1. Sb3AlN3As [P3m1]: PBEsol+D3 calculated band gap 0.0 eV
2. ZrTiO4 [P21/m, no. 11], under 6 GPa pressure: PBE (remark: doubtful: the cell's symmetry or starting geometry may have kept it from a lower structure) calculated band gap 2.9 eV; vs measured: ZrTiO4 (alloy, Pbcn) at ambient pressure: band gap 3.65 eV (diffuse reflectance at room temperature)
3. Au2O3 [Fdd2]: HSE06@PBE calculated band gap 2.5 eV
4. spinel CdCr2S4, magnetic ordering: ferromagnetic: HSE06 calculated band gap 2.0 eV; vs measured: CdCr2S4 (spinel, Fd-3m): optical gap 1.6 eV (300 K, approximate)
5. Mg2Cd2HgSe5 [R3m, no. 160], fixed Mg2Cd2HgS5 cell: PBEsol calculated band gap 0.6 eV
6. TaNbN2 [Pmm2, no. 25], under 5 GPa pressure: PBE calculated band gap 0.0 eV
7. kesterite-type Cu2ZnSnSe4, -2.25% biaxial strain parallel to (001): r²SCAN (remark: doubtful: the gap is so narrow that the bands may be crossed or inverted) calculated band gap 0.1 eV; vs measured: unstrained Cu2ZnSnSe4 (tetragonal (kesterite or stannite), I-4): band gap 0.93 eV (300 K, spectroscopic ellipsometry)
8. Fe2RuGa [Fm-3m, no. 225]: PBEsol calculated band gap 0.0 eV
9. AlBN2 [Cm, no. 8], +0.8% biaxial strain parallel to (100): HSE06@PBE calculated band gap 4.1 eV
10. SrAl2TiO6 [R32, no. 155], under 5 GPa pressure: PBEsol calculated band gap 2.0 eV
11. Co3PdNi3 [R3, no. 146]: LAK calculated band gap 0.0 eV
12. NbWCo6 [P-6m2, no. 187], nonmagnetic calculation: PBE calculated band gap 0.0 eV
13. AgCd2AlS4 [Pmn21, no. 31]: PBEsol calculated band gap 1.4 eV
14. SnS2 [Fd-3m, no. 227]: LDA calculated band gap 0.9 eV; vs measured: SnS2 (P-3m1): band gap 2.21 eV (single crystal, grown by chemical vapor transport)
15. chalcopyrite CuBS2: GW (G0W0 from PBEsol) calculated band gap 2.4 eV; vs measured: optical gap 3.61 eV (at an unstated temperature, by diffuse reflectance, on a powder)
16. WMoS4 [P-6m2, no. 187]: HSE06@PBE calculated band gap 1.4 eV; vs measured: WMoS4 (alloy, P63/mmc): band gap 1.4 eV (photoluminescence at ambient conditions)